DFT results

compound; symmetry; experimental value; theory; result
monoclinic AsO2; C2/c; AsO2 (Pnma): volume 13.63 Å³/atom (diffraction); DFT (r2SCAN); atomic volume 10 A^3/atom
rhombohedral Mg3Pt2Be3; R-3m; -; isotropic Eliashberg theory in PBEsol; T_c (isotropic Migdal–Eliashberg) 4.8 K